Simulation summary

Calculations on Zn3Ca2Ge (010) (Pmc21, #26) (film 7.7 angstroms in thickness) with DFT (PBEsol) yield a specific surface energy of 1.04 J m⁻².
Calculations on Nb2Hf2C3 (001) (C2/m, #12) (film 5.3 angstroms in thickness) with rev-vdW-DF2 yield a work function of 3.81 eV.
With SevenNet-l3i5+D3(BJ) (machine-learned potential), we obtain for anatase TiO2 (I41/amd) a volume of 11.5 Å³/atom. Experiment gives it a volume of 11.35 Å³/atom (298 K, diffraction).
Calculations on Fe substituting for Mn in L12 Mn3Ge (Pm-3m) (1 in 24) with DFT (PBEsol) yield a density of states within about 0.4 eV of the Fermi energy of 1.137 states/eV per atom, an electron spin polarization in an energy window around EF of 46.46 %, a cell spin magnetic moment of 41.08 μ_B and a largest atomic spin magnetic moment of 1.878 μ_B.
Calculations on Ag2MgGeO4 (I-4, #82) with DFT (r2SCAN) yield a lowest zone-center optical phonon frequency (negative if imaginary) of 44.64 cm⁻¹.
Calculations on Zn3Cu2Sc3 (P-62m, #189) with hybrid DFT (HSE06) yield a density of states within about 0.4 eV of the Fermi energy of 0.623 states/eV per atom.
Calculations on neutral B in an interstitial position in V3MoSe8 (Pm, #6) (24-atom cell, μi = μi(pure element)) with MACE-MPA-0 (machine-learned potential) (remark: doubtful: it includes the strain energy of another functional's geometry) yield a formation energy E_f of 1.27 eV.
Calculations on Au3Mn (100) (I4/mmm, #139) (film 6.0 angstroms in thickness) with PET-OMat-S (machine-learned potential) yield a specific surface energy of 1.02 J m⁻².
With DFT (r2SCAN), we obtain for CuY3Mg3Ge2 (10-10) (P-62m, #189) (film 12.4 angstroms in thickness) an average nearest-neighbor distance ⟨dNN⟩ of 2.817 Å, a vertical distance between the film's topmost and bottommost nuclei of 11.25 Å and a shortest nearest-neighbor distance of 2.718 Å.
With SCAN, we obtain for an Au substitutional on Co (site 1 of 5) in Co5Fe3 (P3m1, #156) (20% Au doping) (remark: doubtful) a cell spin magnetic moment of 15.65 μ_B.
Calculations on AlZr3N (Cmcm, #63) with r2SCAN+rVV10 yield a density of states within about 0.4 eV of the Fermi energy of 0.546 states/eV per atom.
Calculations on Ag4CuNiIr (Cm, #8) with DFT (r2SCAN) yield a calculated band gap Eg of 0.00 eV.
With BEEF-vdW, we obtain for a P substitutional on O (next to 1 Ti) in potassium dititanate (K2Ti2O5) (C2/m, #12) (sublattice concentration 1/20) (remark: doubtful: it includes the strain energy of another functional's geometry) a substitution energy E_sub of 5.72 eV.
With HSE12s, we obtain for Al5Ni2TaTi2 (100) (P4/mbm, #127) (film 4.3 angstroms in thickness) (remark: doubtful: it includes the strain energy of another functional's geometry) a specific surface energy of 1.85 J m⁻².
With hybrid DFT (HSE06), we obtain for Al2PdPtLa (100) (P4/nmm, #129) (film 4.4 angstroms in thickness) a calculated band gap Eg of 0.00 eV.
Calculations on Cd2Zn2Se3Te (Pm) with hybrid DFT (HSE06) yield a calculated largest energy gap near the Fermi level of 1.658 eV and a calculated energy of the lowest unoccupied state relative to the highest occupied state of 1.658 eV.
Calculations on Ga4CuRh3 (100) (I4/mmm, #139) (film 10.1 angstroms in thickness) with hybrid DFT (HSE06) (remark: doubtful: it includes the strain energy of another functional's geometry) yield a specific surface energy of 1.40 J m⁻².
With DFT (r2SCAN), we obtain for Al2Ga4AsSb5 (C2, #5) a volume of 27.9 Å³/atom.
With hybrid DFT (HSE06), we obtain for Cr3Ni (Pm-3n) a density of states within about 0.4 eV of the Fermi energy of 0.984 states/eV per atom.
Calculations on In5AgAu3 (100) (I-4m2, #119) (film 9.2 angstroms in thickness) with DFT (r2SCAN) yield a specific surface energy of 0.68 J m⁻².
Calculations on a neutral Ge-site vacancy (site 2 of 7) in SnGe13 (Imm2, #44) (periodic cell with 28 atoms) with DFT (r2SCAN) yield an average outward displacement of the defect's nearest neighbors of -0.435 Å and a largest atomic shift in the host crystal of 1.379 Å.
With DFT (PBEsol), we obtain for RhCeP (I41md, #109) a volume of 18.6 Å³/atom.
With DFT (PBEsol), we obtain for a neutral Si-site vacancy in Mn2YSi (R3m, #160) (periodic cell with 32 atoms) (remark: doubtful) a cell spin magnetic moment of 0.335 μ_B and a largest atomic spin magnetic moment of 0.688 μ_B.
Calculations on Al3NiPtRu (P4mm, #99) with PET-OMat-S (machine-learned potential) yield a volume of 13.4 Å³/atom.
With PET-OMAD-S (machine-learned potential), we obtain for Bi2AuCa (100) (I4/mmm, #139) (film 4.7 angstroms in thickness) a specific surface energy of 0.54 J m⁻².
With rVV10, we obtain for a neutral Te-site vacancy (next to 4 Cd) in HgCd4SeTe4 (Cm, #8) (30-atom cell, μi = μi(pure element)) (remark: doubtful: it includes the strain energy of another functional's geometry) a formation energy E_f of 1.87 eV.
Calculations on CoPTe (100) (Pca21, #29) (film 5.8 angstroms in thickness) with DFT (r2SCAN) yield a calculated band gap Eg of 0.24 eV.
With N12, we obtain for the (0001) surface of Ti6Ta2Mo (P-3) (8.4 Å film) (remark: doubtful: the cells may differ in a second way, such as a distortion that only some of them made, so their differences needn't come from the stated change) a density of states within about 0.2 eV of the Fermi energy of 1.548 states/eV per atom.
Calculations on Pt3TeS5 (Cm, #8) with vdW-DF-C09 (remark: doubtful: it includes the strain energy of another functional's geometry) yield a formation energy of -0.49 eV/atom.
Calculations on a neutral Rh-on-Ni antisite defect in NiRh3 (Pmmm, #47) (Rh-rich limit, 32-atom supercell) with DFT (PBEsol) (remark: doubtful: the cells may differ in a second way, such as a distortion that only some of them made, so their differences needn't come from the stated change) yield a formation energy E_f of 0.13 eV.
With DFT (PBEsol), we obtain for Ta4Te5Se (Pm) a mean separation ⟨d⟩ between selenium and its 3 closest neighbors of 2.560 Å and a mean separation ⟨d⟩ between tellurium and its 3 closest neighbors of 2.798 Å.
With DFT (PBEsol), we obtain for the (001) surface of La3RhSe2 (I4/mmm) (8.9 Å film) a density of states within about 0.2 eV of the Fermi energy of 0.808 states/eV per atom.